First-principles data

KMgZnBO3Br2 in R3 by MS1 => mean atomic volume 23.3 Å3/atom
Al2Ga4N4SbP in No. 8 by HSE06 hybrid DFT => mean atomic volume 14.6 Å3/atom
Al2Se5 in No. 87 by DFT-LDA => mean atomic volume 22.8 Å3/atom
rutile tin(IV) oxide, -2% uniaxial deformation along [001] by HSE06 hybrid DFT => mean atomic volume 12.0 Å3/atom; vs observed: unstrained SnO2 (P42/mnm): volume = 11.92 Å³/atom (diffraction)
Zn3Cd2Se3Te2 in No. 160, biaxially strained by +1% in the (11-20) plane by HISS+SOC => mean atomic volume 27.6 Å3/atom
Ga2Zn2MgSr in No. 164 by r2SCAN meta-GGA => mean atomic volume 20.6 Å3/atom
MgY3O in Pm-3m by r2SCAN meta-GGA => mean atomic volume 22.6 Å3/atom
Bi2Te3-type In2Te3 in R-3m, +1.2% uniaxial strain along [0001] by r²SCAN+D3(BJ) => mean atomic volume 31.1 Å3/atom; vs observed: unstrained In2Te3 (F-43m): volume = 35.18 Å³/atom (diffraction)
In4NP2As in P-4m2 by r2SCAN meta-GGA => mean atomic volume 23.4 Å3/atom
Zn6SeSTe4 in No. 23, biaxially strained by -2.4% in the (010) plane by r²SCAN+rVV10 => mean atomic volume 22.6 Å3/atom
Mo2Ta in No. 123 by rMS-RPBEl => mean atomic volume 16.2 Å3/atom
AlHg2KS4 in No. 23, at a pressure of 1.5 GPa by DFT (PBEsol) => mean atomic volume 23.8 Å3/atom